First-principles data

Formula  Symmetry  System  Method  Remark  Result  lab value
OH/Al-terminated RuAl(100) with an O precoverage of 20.5 nm⁻²  -  in-plane cell area 1.07 nm²  optB88-vdW//rev-vdW-DF2  the same calculation in rev-vdW-DF2 missed its lab check on clean surfaces; the surface itself rearranges; the layer rearranges into a higher form than its reference, and a lower one may exist; an adsorbed state may be short-lived; the layer has a lower arrangement that the search missed; may include a further rebuilding of the surface  formation energy referenced to gas-phase H2O and H2 -2.74 eV; change in adsorption energy relative to the clean surface (positive = weaker binding) -1.27 eV  -
interfacial Ti at coincident Mo(110)/3C-SiC(111) (Si-terminated)  -  on the most strongly compressed Mo site, 0.84 nm²/solute, 6:5 matched surface cells, rotated 19.5°, SiC strained by 2.3%/0.2%  r²SCAN  not checked against measurements; an idealized interface, with no sites tried inside the SiC  energy of the segregated solute minus that of the solute on a substitutional site in bulk Mo 0.29 eV  -
zinc blende GaAs  F-43m  (V_As–C_As) defect complex, charge +2, atom: C with 4 Ga at 1.98 to 2.09 Å, part of the defect  PBEsol ΔSCF on r²SCAN geometries  such values missed their lab check; one k-point can split like atoms by about 0.3 eV  C 1s XPS chemical shift vs. C on the As site (q = -1) 0.72 eV  -
hexagonal MoTe2  -  point defect Ru_Mo  DD-RSH-CAM  -  free-to-bound emission linewidth at room temperature (electron capture in charge state +1) 0.17 eV  -
IrO(EtCp) adsorbed on Ir(111)  -  -  rev-vdW-DF2  -  net adsorbate charge (Bader partitioning of the electron density) -0.14 e; ΔWF on adsorption, 1.03 nm² per adsorbate -0.75 eV; largest harmonic frequency of the adsorbed species 3076 1/cm  -
Mo(CO)6 on Si(100)-(2×1) where every dimer carries one OH on one atom and one H on the other, the OH always on the same side of the row  -  molecular adsorbate, areal density 0.85 nm⁻²  r²SCAN+rVV10  -  Bader net charge on the adsorbed molecule or its fragments -0.04 e; ΔE_vac on adsorption 0.03 eV  -
gas-phase dissociative electron attachment e⁻ + GaMe(NMe2) → GaMe + NMe2⁻  -  -  r²SCAN-D4//ωB97X-D3(BJ)  not checked against measurements  thermochemical threshold at 0 K 1.18 eV  -
the aqueous cleavage of the Hf-N bond of Hf(NH2)3-NHHf(NH2)3 (a cluster model of a nitrogen-rich nitride of Hf) by HF  -  3 further explicit waters, etchant at 1 mol/L, a path on which the metal first binds the new group  PBE0-D3(BJ)/SMD//B3LYP-D4  this method missed its lab check; the metal has fewer neighbors than in many solids, so may react far more easily than its film; the metal may hold too few waters; ωB97M-V's barriers on metals are below measured ones; forms with a further bridge, which can be much lower, were left out  Gibbs energy of activation at 25 °C taken as the largest increase from the reactants or any preceding minimum on or off the reaction path 43.6 kJ/mol; base-10 logarithm of the per-bond Eyring rate in s⁻¹ at 25 °C and an etchant concentration of 1 mol L⁻¹ 5.2  -
gaseous TiCl2(NH3)  -  name: amminedichlorotitanium  ωB97M-V//ωB97X-D3(BJ)  not checked against measurements  vertical IP 7.19 eV; adiabatic ionization potential 6.88 eV  -
W(CO)6/Cu(111), clean surface  -  molecular adsorbate, areal density 1.14 nm⁻²  r²SCAN+rVV10  at best metastable, as a reacted form is lower in r2SCAN+rVV10  Bader net charge on the adsorbed molecule or its fragments -0.46 e; Φ(with adsorbate) − Φ(without adsorbate) -0.18 eV  -
gadolinium-doped GaN, hexagonal BN-like polymorph with planarity enforced, 33.3% cation-site doping  -  fully relaxed, single Ga32Gd16N48 SQS  r²SCAN  not checked against measurements  a lattice parameter 3.552 Å; cell length c 4.961 Å  -
indium phosphide (InP)  F-43m  [211] tensile deformation with full transverse and shear relaxation  RPBE  the same calculation in r2SCAN missed its lab check  tensile σ_ideal (first true-stress peak) 9.59 GPa  -
gaseous HfF3(NH2)  -  name: amidotrifluorohafnium  ωB97X-D3(BJ)  -  stockholder (Hirshfeld) charge on Hf 0.98 e; partial charge per F atom (Hirshfeld) -0.28 e; Hirshfeld charge of the amido ligand -0.14 e  -
BH3* + Cl* -> BH2* + HCl* on Ni (111)  -  -  rev-vdW-DF2  this method missed its lab check; probably too high; only an estimate, as no saddle converged  Ea relative to separately adsorbed reactants 1.81 eV  -
amorphous InGaZnO4 (a-InGaZnO4)  -  O atom (bonded to 2 In, 1 Ga and 1 Zn at 2.02 to 2.27 Å), pristine, quenched model 7  HSE06 on r²SCAN geometries  such values missed their lab check; a learned potential made the glass  ¹⁷O C_Q 3.04 MHz  -
bare Ru(0001)  -  reaction SiH3(NiPr2) → SiH3* + NiPr2* (SiH3(NiPr2) = (diisopropylamino)silane), 1.01 nm² cell  r²SCAN+rVV10  not checked against measurements  adsorbed-product state energy with respect to the isolated reactants -4.01 eV  -
gas-phase reaction Al(CH3O)Cl2 → AlHCl2 + HCHO  -  -  PBE0-D3(BJ)  not checked against measurements  298 K enthalpy of reaction 218.0 kJ/mol; molar reaction entropy at 298 K, 1 bar 144 J/(mol K)  -
monoclinic ZrO2  P21/c  C on O's site next to C on O's site, charge -2, on the O site with 4 Zr at 2.15 to 2.27 Å and the O site with 3 Zr at 2.05 to 2.16 Å, atom: C with 1 C at 1.52 Å and 4 Zr at 2.13 to 2.29 Å, part of the defect  r²SCAN ΔSCF  such values missed their lab check  initial-state contribution to the C 1s core-level shift relative to interstitial C in charge state +4 -9.03 eV  -
the gas-phase dissociation Hf(SiMe3)(OMe)3 → Hf(SiMe3)(OMe)2 + OCH3  -  -  ωB97M-V//ωB97X-D3(BJ)  not checked against measurements  0 K bond dissociation energy 5.47 eV  -
monoclinic HfO2  P21/c  point defect Mo_i, ground-state configuration in each charge state  r²SCAN  the spin is unsure; not checked against measurements  (+/0) charge transition level above the VBM 3.59 eV; pressure coefficient of the energy separation from the VBM up to the (+1/0) level 0 meV/GPa; pressure coefficient of EC − ε(+1/0) 5 meV/GPa  -
gaseous SnMe3(NCO)⁺  -  doublet, cation of: (isocyanato)trimethyltin  ωB97X-D3(BJ)  -  ZPVE 3.264 eV  -
H interstitial in 1:1:4 (In:Ga:Zn) amorphous In-Ga-Zn oxide  -  O-Ga2Zn1 sites, averaged  r²SCAN  a learned potential made the glass; not checked against measurements  energy referenced to the average over O sites, charge +1 0.18 eV  -
gas-phase reaction CBr3 → CBr2 + Br  -  -  a collision-limit estimate on ωB97M-V//PBE0-D3(BJ)  not checked against measurements  log10 of the upper-bound first-order rate constant (s⁻¹) in the high-pressure limit at 200 °C -7.6; log10 of the upper-bound first-order rate constant (s⁻¹) in the high-pressure limit at 300 °C -3.5; log10 of the upper-bound first-order rate constant (s⁻¹) in the high-pressure limit at 400 °C -0.6  -
hydrolytic Si–Si cleavage by solvent water at a SiH(OH)-Si edge position of the H-passivated Si10 cage mimicking Si(100)  -  direct mechanism in pure water, no adduct, 3 extra explicit H2O  LC-ωPBE-D3(BJ)/SMD//B3LYP-D4  this method missed its lab check  Δ‡G at 25 °C (greatest increase from the reactants or any preceding local minimum) 92.1 kJ/mol; log10 of the Eyring rate constant per bond (s⁻¹) in pure water at 25 °C -3.3  -
Zr-Pt-Ga compound ZrPtGa  P-62c  r²SCAN geometry  r²SCAN + Boltzmann transport with a constant mean free path  not checked against measurements  transverse orbital magnetoresistance Δρ/ρ at Bλ = 100 T nm (averaged over three axes) 1.8 %; transverse orbital magnetoresistance Δρ/ρ at Bλ = 1000 T nm (averaged over three axes) 61 %; relative resistivity change from orbital motion in a longitudinal magnetic field, averaged over three axes at Bℓ = 100 T nm 0.77 %; relative resistivity change from orbital motion in a longitudinal magnetic field, averaged over three axes at Bℓ = 1000 T nm 21 %  -
epitaxial Al0.25Ga0.75N on GaN(0001) with no misfit strain relaxation  -  mean line of the regular Al atoms inside the Al0.25Ga0.75N in a stack  r²SCAN ΔSCF on HSE06 geometries  one small model of the interface; the alloy is an ordered stand-in  E_VBM(GaN) − ECL(Al 2p), calibrated to one measured line 72.12 eV  -
C-for-Si substitution in the near-interface region of SiO2 on polar-oriented 4H-SiC  -  6.4 Å into the 4H-SiC from interface 2, the C face, (000-1), of 4H-SiC against SiO2, at a site bonded to 4 C, Fermi level at the VBM of 4H-SiC, against graphite and Si  HISS  one site in one model; not checked against measurements  formation energy (q = 0) 4.14 eV  -
non-crystalline SiO2  -  one HCl molecule, passing through a ring of 7 Si and 7 O at one periodic cell's bottleneck, centred 2.1 Å from the nearest atom of the undisturbed structure, closest contact 2.06 Å between H of the gas and O of the glass  rev-vdW-DF2 on r²SCAN+rVV10 geometries  not checked against measurements; a learned potential made the glass  permeation barrier (highest point on the lowest-barrier path through the glass, relative to the free gas) 1.08 eV; diffusion energy barrier ΔE_diff (top of the easiest pathway through the glass, with the lowest-energy site as zero) 1.42 eV  -
the gas-phase dissociative electron attachment e⁻ + S(NH2)2 → H2NS + NH2⁻  -  -  CCSD(T)//ωB97X-D3(BJ)  not checked against measurements  thermochemical threshold at 0 K 1.77 eV  -
gas-phase reaction SnF2 → SnF + F  -  -  CCSD(T)//PBE0-D3(BJ)  spin-orbit coupling is treated only roughly  ΔH_diss(298 K) of the bond 503.4 kJ/mol  -
CrB-type HfAl  Cmcm  -  optB88-vdW//rev-vdW-DF2  -  E_f -0.4 eV/atom  formation enthalpy -0.4135 eV/atom (direct synthesis calorimetry)
the reaction cyclo[CH(SiCl3)CHCHCHCH]* → (Cp)* + SiCl3* on Si-terminated tetragonal MoSi2(112)  -  -  harmonic transition-state theory on rev-vdW-DF2  this method missed its lab check on barriers; the saddle is mainly another motion than the bond's breaking  200 °C forward rate constant, log10(k/s⁻¹) -3.7; 300 °C forward rate constant, log10(k/s⁻¹) -0.7; 400 °C forward rate constant, log10(k/s⁻¹) 1.5; log10 of the reactive sticking coefficient at 300 °C -3.6  -